V5Mo3 intermetallic in Cmmm
functional: r²SCAN
unit-cell parameter a: 8.410 angstrom
lattice parameter b: 8.795 angstrom
unit-cell edge length c: 3.048 angstrom
D_calc: 7.992 g cm⁻³
mean distance to the closest neighbouring atom: 2.593 angstrom

CsRbLi4I6 (cesium rubidium lithium iodide) in C2/m
functional: PBEsol
directionally averaged hole effective mass (harmonic mean): 0.703 m0
isotropic shear modulus μ (Hill approximation): 7.63 GPa
VRH Young's modulus: 19.67 GPa
VRH Poisson's ratio: 0.290
polycrystalline P-wave velocity: 2.534 km s⁻¹

LaGa2Al2 intermetallic in I4/mmm
functional: r²SCAN
unit-cell parameter a: 4.256 angstrom
unit-cell edge length c: 11.20 angstrom
D_calc: 5.441 g cm⁻³
mean distance to the closest neighbouring atom: 2.721 angstrom
expt.: a = 4.276, c = 11.16 Å (BaAl4 type, approximate composition, end of homogeneity range)

MnCoRhSn intermetallic in Pmmm
functional: OFR2
net magnetic moment μ: 1.2 μB/atom
expt.: MnCoRhSn (F-43m): saturation moment per atom 1.208 μB (5 K, SQUID magnetometry)

CdHg2MgS4 (cadmium mercury magnesium sulfide) in Cm
functional: r2SCAN+rVV10
electron effective mass: 0.13 m0

TaNiRhZn in I-4m2, on the lattice of TaIrRhZn
functional: r²SCAN
remark: doubtful
Drude ħω_p (rms average over x, y and z): 2.518 eV
ab-plane unscreened plasma frequency: 2.296 eV
direction-averaged ρλ: 22.71 10⁻¹⁶ Ω m²

SrSn4Se2S3 in Immm, constrained to the SrPb4Se2S3 lattice
functional: r²SCAN
theoretical Eg (direct): 0.552 eV

AgMgZnGaS4 in I-4
functional: LDA
cell volume per atom: 20 Å3/atom

hexagonal Na3Sb, 4 GPa
functional: HSE06
unit-cell parameter a: 5.091 angstrom
unit-cell edge length c: 8.997 angstrom
D_calc: 3.136 g cm⁻³
mean distance to the closest neighbouring atom: 2.958 angstrom
smallest first-neighbour distance of antimony: 2.940 angstrom
maximum distance from Sb to its first-shell neighbors: 3.295 angstrom
expt.: Na3Sb (Na3As type, P63/mmc) at ambient pressure: density 2.69 g/cm³ (X-ray density); Na3Sb (α, hexagonal, P63/mmc) at ambient pressure: a = 5.36, c = 9.5 Å

In3Ga4P4As3 in R3m
functional: PET-MAD-S 1.6 (machine-learned potential)
lowest optical-branch frequency at the BZ center (negative for an imaginary mode): 30.33 cm-1

SrCaPb2O6 (strontium calcium lead oxide) in Pmc2_1
functional: r²SCAN
D_calc: 7.448 g cm⁻³
mean distance to the closest neighbouring atom: 2.221 angstrom
unit-cell parameter a: 8.271 angstrom
lattice parameter b: 5.763 angstrom
unit-cell edge length c: 5.969 angstrom
⟨dNN⟩ (Pb site, 6-fold coordination): 2.179 angstrom

CmPt2 in Fd-3m
functional: optB86b-vdW
net magnetic moment μ: 2.3 μB/atom

Mg4SSeTe2 in R3m
functional: PBEsol
electron effective mass: 0.20 m0

Cr2Mn3Al in P4/mmm, -1.5% biaxial strain in the (001) plane
functional: PBEsol
lowest optical-branch frequency at the BZ center (negative for an imaginary mode): 104.2 cm-1

InAl3N3As in R3m
functional: PBEsol
cell volume per atom: 14 Å3/atom

InGa3P3Sb in P3m1, constrained to the InGa3As3Sb lattice
functional: r²SCAN
lowest optical-branch frequency at the BZ center (negative for an imaginary mode): 48.24 cm-1

Na2RhO2F in P-3m1
functional: r²SCAN
remark: without LO-TO splitting
ω_max(Γ): 529 cm-1

In2STe2 in Imm2
functional: r²SCAN
D_calc: 5.046 g cm⁻³
mean distance to the closest neighbouring atom: 2.582 angstrom
unit-cell parameter a: 4.394 angstrom
lattice parameter b: 12.79 angstrom
unit-cell edge length c: 6.052 angstrom
average distance from the In site to the atoms in its nearest-neighbour shell: 2.421 angstrom

ZrRuFeSn intermetallic in F-43m
functional: PBEsol
bulk modulus: 200 GPa

In2Te5 in C2/m
functional: r2SCAN+D3(BJ)
electron effective mass: 0.31 m0

Eu2CuZn intermetallic in R3m
functional: rVV10
formation energy per atom: -0.2 eV per atom

Hf2Co intermetallic in I4/mcm
functional: PBEsol
formation energy per atom: -0.3 eV per atom

SnGeSi2O8 in C2/m
functional: WC
remark: doubtful: it includes the strain energy of another functional's geometry
formation energy per atom: -2.1 eV per atom

CdZn3Se3Te in R3m
functional: vdW-DF3-opt2
formation energy per atom: -0.6 eV per atom